FeCo2Ge2 (Pmma), Au substituting for Co (11-fold site), 1 in 12
functional: DFT-PBEsol
remark: doubtful: it relaxed to a cell whose proportions differ from the given one's by over 8%
substitution energy: 1.7 eV

SrH4N2 (I41/amd)
functional: DFT-HSE06
volume: 12 Å³/atom
expt.: volume = 11.58 Å³/atom (diffraction)